Simulation summary

CuNiYSi2 (No. 119)
functional: HSE
remark: doubtful: it includes the strain energy of another functional's geometry
E_form: -0.76 eV/atom

Pt5Ta4 (No. 139)
functional: rSCAN
electronic density of states near the Fermi level (within about 0.4 eV): 0.845 states/eV per atom

PtFe2Mn (No. 139), Ni at the Fe position (NiFe), 1 in 18
functional: GGA-PBEsol
remark: not the ground state
electronic density of states near the Fermi level (within about 0.4 eV): 1.179 states/eV per atom
spin polarisation of the electronic states near the Fermi level: 0.97 %
cell spin magnetic moment: 75.22 μB
largest single-site spin moment (m_max): 3.107 μB

δ-WN (P-6m2), La substituting for W, 12.5% La
functional: HSE
electronic density of states near the Fermi level (within about 0.4 eV): 0.324 states/eV per atom

NaPSe3 (No. 2), neutral vacant Se site (VSe) (site 1 of 3), 30-atom cell, from the pure elements
functional: r²SCAN
remark: doubtful: it includes the strain energy of another functional's geometry
E_f: 0.99 eV

Cu2AgLa8(110) (No. 12), 14.9 Å film
functional: r²SCAN
average nearest-neighbor distance ⟨dNN⟩: 2.943 Å
slab thickness between the outermost nuclei: 14.41 Å
min. internuclear distance: 2.802 Å

Ca3N2 (No. 12), Si at the N position (SiN) (site 2 of 3), 1 in 12
functional: DD-r²SCANH
theoretical largest gap near EF: 1.590 eV
theoretical HOMO-LUMO gap: 1.590 eV
cell spin magnetic moment: 1 μB
largest single-site spin moment (m_max): 0.401 μB
measured: undoped Ca3N2 (α, anti-bixbyite, Ia-3): band gap 1.55 eV

ZnTi8(110) (No. 139), 12.2 Å film
functional: r²SCAN
average nearest-neighbor distance ⟨dNN⟩: 2.777 Å
slab thickness between the outermost nuclei: 10.10 Å
min. internuclear distance: 2.732 Å

AlVF5(001) (No. 71), 7.6 Å film
functional: GGA-PBEsol
electron affinity: 5.04 eV

Hf3Mn2Pd (P4/mmm), (110) surface, 9.0 Å film
functional: r²SCAN
electronic density of states near the Fermi level (within about 0.2 eV): 0.714 states/eV per atom
spin polarisation of the electronic states near the Fermi level: -10.50 %

Cd3AsCl2Br (No. 6), Te at the Cl position (TeCl) (2-fold site), 1 in 8
functional: r²SCAN
lattice parameter a: 7.049 Å
lattice parameter b: 4.493 Å
length of lattice vector c: 7.357 Å
average distance from the dopant site to its 2 nearest neighbors: 2.794 Å
atomic volume change ΔΩ/Ω0: -1.300 %

CoPt3 (Pmmm)
functional: GGA-PBEsol
volume: 14.1 Å³ per atom
measured: CoPt3 (Pm-3m): volume 14.06 Å³/atom (diffraction)